First-principles data

In2B3P5 (Imm2)
functional: PET-OMAD-S (machine-learned potential)
volume per atom: 16 Å³ per atom

AlCo (P4/nmm)
functional: PET-OMat-S (machine-learned potential)
volume per atom: 12 Å³ per atom

BiSbO4 (Cmmm), -1.6% biaxial strain in the (001) plane
functional: PBEsol
orientationally averaged effective hole mass (harmonic average): 0.659 m0
energy relative to the unstrained structure: 6.390 meV/atom
mean in-plane stress σ_∥ (positive = tensile): -4.286 GPa

GeSi7 (R3m), -3% uniaxial strain along [0001]
functional: PET-OMat-S (machine-learned potential)
energy relative to the unstrained structure: 10.12 meV/atom
longitudinal stress in uniaxial tension (+) or compression (−): -5.189 GPa

Ba4MgCdSn2 (R-3m)
functional: LDA
calculated bandgap energy: 0.0 eV

Cd5ZnS5Se (P3m1), at 1 GPa
functional: Stillinger-Weber (force field)
volume per atom: 24 Å³ per atom

Al2NP (P3m1), -1% biaxial strain in the (0001) plane
functional: LDA
remark: without LO-TO splitting
highest optical phonon frequency at Γ: 651 cm^-1

aluminum oxide (R3m)
functional: MACE-MPA-0 (machine-learned potential)
volume per atom: 9 Å³ per atom
observed: Al2O3 (R-3c): volume 8.49 Å³/atom (diffraction)

Zn2PI (P-6m2), at 0.5 GPa
functional: revPBE
remark: without LO-TO splitting
highest optical phonon frequency at Γ: 222 cm^-1

Ge3Si (C2/m), +1% uniaxial strain along [001]
functional: LDA
lattice parameter a: 13.02 angstrom
length of lattice vector b: 3.923 angstrom
unit cell dimension c: 6.874 angstrom
theoretical density: 4.726 g/cm3
average nearest-neighbor distance: 2.396 angstrom
shortest Si–X distance (X in the first shell): 2.371 angstrom

Zn7Se2Te5 (R3m), -0.8% biaxial strain in the (0001) plane
functional: Stillinger-Weber (force field)
volume per atom: 26 Å³ per atom

tetragonal lanthanum oxyfluoride
functional: PBEsol
lattice parameter a: 4.037 angstrom
unit cell dimension c: 5.773 angstrom
theoretical density: 6.138 g/cm3
average nearest-neighbor distance: 2.449 angstrom
smallest separation between any lanthanum atom and another atom: 2.373 angstrom
observed: a = 4.091, c = 5.836 Å (β); LaOF (CaF2 type, Fm-3m): density 6 g/cm³ (X-ray density from lattice constants, X-ray diffraction)